DFT results

TiCo$_6$Ge$_6$ (P6/mmm), (10$\bar{1}$1) face, thickness t = 7.6 Å; DFT (r2SCAN); work function 4.94 eV
PbHgS2 (R3m), neutral Hg-on-Pb antisite, 28-atom cell; HSE06@PBE; computed widest gap near the Fermi level 1.572 eV; computed gap between filled and empty levels 1.572 eV
Pt$_2$Si$_3$ (P6$_3$/mmc), (0001) face, thickness t = 18.1 Å; DFT (PBE); surface energy 1.11 J/m²
CaCl$_2$, (111) slab, thickness ~8 Å, I replacing the outermost Cl atoms; DFT (PBEsol); ionization energy 7.11 eV
fcc Pd; DFT-LDA; bulk modulus 234 GPa; vs measured: bulk modulus 184 GPa (fcc)
ordered Ge$_{0.7}$Si$_{0.3}$ (R3m), neutral silicon vacancy (V$_{\mathrm{Si}}$) (site 1 of 3), Ge-rich case, periodic cell with 30 atoms; DFT (PBEsol) (remark: doubtful); formation energy 2.66 eV
zinc-blende CdSe (F-43m); PET-MAD-S 1.6 (machine-learned potential); volume 28.9 Å³ per atom; vs measured: CdSe (P63mc): volume 28.05 Å³/atom (diffraction)
VNbS$_4$ (P$\bar{6}$m2), tungsten incorporated on the niobium sublattice (W$_{\mathrm{Nb}}$), sublattice concentration 1/4; DFT (r2SCAN) (remark: doubtful: it includes the strain energy of another functional's geometry); substitution energy 0.75 eV
FeTi$_2$S$_4$ (C2/m), (001) face, thickness t = 5.0 Å; PET-OMat-S (machine-learned potential); surface energy 1.44 J/m²
MoTi$_3$S$_8$ (Cmmm); DFT (PBE); density of states within about 0.4 eV of the Fermi level 0.505 states/eV per atom
KBi2 (I41/amd); DFT (PBE) (remark: doubtful); density of states within about 0.4 eV of the Fermi level 0.521 states/eV per atom
ordered Sn$_{2.5}$Ge$_{0.5}$C$_2$ (I$\bar{4}$); DFT (PBE); formation energy 0.73 eV per atom
HfTaSi4 (C2/m); DFT (PBEsol); density of states within about 0.4 eV of the Fermi level 0.390 states/eV per atom
TiSi2TaC4 (P3m1), Pb substituting for Ti, 1 in 4; DFT (PBE); substitution energy 4.44 eV
SrSnP (P4/nmm), (100) face, thickness t = 8.6 Å; DFT (PBEsol); surface energy 0.77 J/m²
hcp Cd, (10$\bar{1}$0) face, thickness t = 15.2 Å; WC (remark: doubtful: it includes the strain energy of another functional's geometry); surface energy 0.52 J/m²; vs measured: Cd (phase not stated): mean surface energy 0.67 J/m² (573 K)